- TiTaN$_2$ [P-6m2]: MACE-MPA-0 (machine-learned potential) V/N 10.0 Å3/atom
- In3Al4As3Sb4 [R3m]: PET-OMAD-S (machine-learned potential) V/N 28.6 Å3/atom
- In$_3$B$_5$N$_8$ [P3m1]: PBE+D3(BJ) V/N 11.4 Å3/atom
- SnWO$_5$ [Pmn2$_1$], +2.4% axial strain in the [001] direction: PBE V/N 14.7 Å3/atom
- PtAgCuAl [Pmmm], +1% axial strain in the [010] direction: r2SCAN V/N 14.4 Å3/atom
- HfTi3Si8 [Imm2]: PBE V/N 14.9 Å3/atom
- Zr$_6$NiTe$_2$ [P-62m]: LDA V/N 20.2 Å3/atom
- Sn2Ge2SSe3 [R-3m], +1.6% biaxial strain in the (0001) plane: PBEsol V/N 23.5 Å3/atom
- TaVN$_2$ [P4/mmm]: MACE-MPA-0 (machine-learned potential) V/N 9.8 Å3/atom
- LaScPb [I4/mmm]: PBEsol V/N 29.2 Å3/atom
- MgLaScO$_4$ [I4mm], at p = 2 GPa: PBE V/N 12.5 Å3/atom
- AlB$_2$N$_3$ [P6$_3$/mmc]: rev-vdW-DF2 V/N 11.3 Å3/atom
- ordered AlP$_{0.5}$Sb$_{0.5}$ [P-4m2]: PBE V/N 25.1 Å3/atom
- MnV$_2$O$_6$ [C2/m], at p = 8 GPa: PBE V/N 10.6 Å3/atom
- hcp Co, at p = 10 GPa: MEAM (force field) V/N 10.6 Å3/atom; vs measured: Co (P63/mmc) at ambient pressure: volume = 11.08 Å³/atom (diffraction)
- Sc$_2$TiFeO$_6$ [Amm2]: r2SCAN V/N 16.5 Å3/atom
- Pb2HgSe3 [P-3m1], at 3 GPa: PBE V/N 26.5 Å3/atom
- LaYAl$_2$O$_6$ [R32], +1.2% axial strain in the [0001] direction: PBEsol V/N 10.6 Å3/atom
- Ca$_2$PdO$_3$ [Immm]: LDA V/N 12.5 Å3/atom
- MoSi2-type AlAu2 [I4/mmm]: revPBE V/N 17.2 Å3/atom
- HfSnGe$_2$O$_8$ [I-4], -0.8% axial strain in the [001] direction: PBEsol V/N 10.3 Å3/atom
- ZrSnS$_4$ [P-3m1]: r2SCAN+D3(BJ) V/N 22.8 Å3/atom
- vacancy-ordered double perovskite Rb$_2$SnBr$_6$: PBEsol V/N 33.3 Å3/atom
- Mn$_3$Sn [P6$_3$/mmc], ferromagnetic configuration: PBEsol V/N 13.3 Å3/atom